Calculated properties

At the r²SCANh level, CuLaCaSe₃ (space group P2₁/m) shows a theoretical electronic band gap of 1.41 eV.
At the mBJ level, SnGeO4 (space group Cmmm) shows a theoretical electronic band gap of 2.93 eV.
According to PBEsol, SnPbTeSe (space group Pc) (periodic 2/2 multilayer) has a theoretical electronic band gap of 0.21 eV.
According to r2SCAN, Co₂ZrLaSiGe (space group P2/m) (periodic 1/1 multilayer) has a theoretical electronic band gap of 0.00 eV.
According to HLE16, Li2TaNbFe2Sn2 (space group Pmn21) (2 + 2 superlattice) has a theoretical electronic band gap of 0.64 eV.
According to HSE12, Ti3InN (space group Pm-3m) has a theoretical electronic band gap of 0.00 eV.
In the lab, Ta3Al (phase not stated) shows a band gap of 0 eV (metallic, no gap). At the rSCAN level, Ta3Al (space group Cmcm) shows a theoretical electronic band gap of 0.00 eV.
According to r²SCAN0, Zn₂NaCsAs₂ (space group P4mm) has a theoretical electronic band gap of 1.65 eV.
According to r2SCAN, SnGeSe₄ (space group I4̄) (periodic 3/3 multilayer) has a theoretical electronic band gap of 1.87 eV.
According to r²SCAN+SOC, DyCuOSe (space group P4/nmm) has a theoretical electronic band gap of 0.00 eV.
In the lab, Ba0.5Sr0.5TiO3 (alloy, Pm-3m) shows an optical gap of 3.96 eV (film). At the HSE06 level, BST50 (space group Pmm2) (periodic 1/1 multilayer) shows a theoretical electronic band gap of 3.48 eV.
At the r2SCAN level, AlGaZn₂ (space group C2/m) shows a theoretical electronic band gap of 0.00 eV.
At the HSE12s level, anti-K2NiF4-type Ca₄As₂O shows a theoretical electronic band gap of 1.97 eV.
According to vdW-DF2, TiCr₂Te₂Se₂ (space group P2₁/m) (periodic 2/2 multilayer) has a theoretical electronic band gap of 0.00 eV.
According to HSE06, InTiCu₆ (space group Pmm2) (periodic 1/1 multilayer) has a theoretical electronic band gap of 0.00 eV.
At the HSE06 level, SnAg₂MgTe₄ (space group P4̄2m) shows a theoretical electronic band gap of 0.20 eV.
According to HSE06, ZnMgC₂N₄ (space group R3̄m) (periodic 2/2 multilayer) has a theoretical electronic band gap of 3.98 eV.
According to PBEsol, LaScZr2P4 (space group P21/m) (2 + 2 superlattice) has a theoretical electronic band gap of 0.00 eV.
At the HSE06 level, NiCoPt₄ (space group P4/nmm) shows a theoretical electronic band gap of 0.00 eV.
At the OFR2 level, Pb₂CdCa₄ (space group R3̄m) shows a theoretical electronic band gap of 0.00 eV.
According to HSE06, In₂As₂TeSSe₄ (space group P3m1) (periodic 1/1 multilayer) has a theoretical electronic band gap of 0.62 eV.
In the lab, AgO (P21/c) shows a band gap of 1.0 eV (lower end of a quoted experimental range). According to r²SCAN+D3(BJ), silver(I,III) oxide (space group C2/m) has a theoretical electronic band gap of 0.00 eV.
At the HSE12s level, Ir2Rh4Al3Ga3 (space group Pmmm) (2 + 2 superlattice) shows a theoretical electronic band gap of 0.00 eV.
At the HSE06 level, hexagonal divanadium nitride shows a theoretical electronic band gap of 0.00 eV.